GGA-PBE predicts that BaAl2TiSe6 in P1 has a calculated band-gap energy of 1.65 eV.
HSE predicts that NaCuMgTe2 in P3m1, #156 has a calculated band-gap energy of 1.97 eV.
Measurements on GaSe (phase not stated) find a band gap of 2.13 eV (0 K). HSE gives GaSe in Pnnm a calculated band-gap energy of 1.85 eV.
HSE gives AuScS2 in P6_3/mmc, #194 a calculated band-gap energy of 1.96 eV.
HSE gives RbInSi2S6 in P3_2, #145 a calculated band-gap energy of 3.98 eV.
r²SCAN predicts that beryllium selenate (BeSeO4) in I-4, #82 has a calculated band-gap energy of 5.19 eV.
r²SCAN predicts that CuPt-ordered GaAlAs2 in R3m has a calculated band-gap energy of 1.34 eV.
G0W0 with spin-orbit coupling predicts that Cs2RbSbO3 in P2_13, #198 has a calculated band-gap energy of 5.32 eV.
HSE gives SrGeI4 in P21/m a calculated band-gap energy of 3.01 eV.
HSE gives Mg2TeO4F2 in C2/m, #12 a calculated band-gap energy of 3.67 eV.
Experiment gives AgBiP2S6 (P-1) a band gap of 1.7 eV (powder, 295 K, diffuse reflectance). HSE predicts that AgBiP2S6 in P312 has a calculated band-gap energy of 2.66 eV.
GGA-PBE gives ZrGa2 in Fd-3m, #227 a calculated band-gap energy of 0.00 eV.
Experimentally, Cu2ZnSiSe4 (wurtz-stannite, Pmn21) has a band gap of 2.2 eV (300 K, indirect). HSE gives stannite-type copper zinc silicon selenide a calculated band-gap energy of 1.57 eV.
G0W0 with spin-orbit coupling gives LiZn2BS4 in Pmn21 a calculated band-gap energy of 4.74 eV.
an optimally tuned hybrid with spin-orbit coupling gives MgIn2Te4 in I-42m a calculated band-gap energy of 1.55 eV.
r²SCAN predicts that ThRh3B in Pm-3m, #221 has a calculated band-gap energy of 0.00 eV.
HSE predicts that VRuAs in P-62m has a calculated band-gap energy of 0.00 eV.
HSE predicts that CaInTeI2 in P-3m1 has a calculated band-gap energy of 1.71 eV.
When Sr2MgWO6 (I4/m) is measured, the optical gap is 3.6 eV (onset of absorption, approximate). DD-r2SCANH with spin-orbit coupling gives Sr2MgWO6 in I4/m a calculated band-gap energy of 5.46 eV.
HSE predicts that RbHSeO3 in P-1, #2 has a calculated band-gap energy of 5.79 eV.
HSE gives CaGa2N2 in P6_3/mmc, #194 a calculated band-gap energy of 2.41 eV.
HSE gives SbAsO3 in R3m a calculated band-gap energy of 3.97 eV.
Experiment gives TlGaTe2 (I4/mcm) a band gap of 1.2 eV (indirect). HSE gives thallium gallium ditelluride (TlGaTe2) in I4/mcm, #140 a calculated band-gap energy of 0.90 eV.
r2SCAN+rVV10 predicts that NaLi3I4 in R-3m, #166 has a calculated band-gap energy of 4.90 eV.
HSE gives Sr4SiAs4 in I-42m, #121 a calculated band-gap energy of 1.34 eV.
GGA-PBEsol predicts that ScHfRhPt in F-43m, #216 has a calculated band-gap energy of 0.00 eV.
r2SCAN+rVV10 gives KAlP2O7 in P21/c a calculated band-gap energy of 6.12 eV.
HSE gives Cs2TeSeS in Cm, #8 a calculated band-gap energy of 1.71 eV.
When AgI (F-43m) is measured, the band gap is 2.8 eV (zincblende). LDA predicts that silver monoiodide (AgI) in F-43m, #216 has a calculated band-gap energy of 1.06 eV.
GW (G₀W₀@r2SCAN) gives rubidium germyl (RbGeH3) in R3m, #160 a calculated band-gap energy of 5.15 eV.
r²SCAN predicts that Na2CaHfO4 in C2, #5 has a calculated band-gap energy of 4.50 eV.
HSE gives Li5AgAs2 in P3m1, #156 a calculated band-gap energy of 0.87 eV.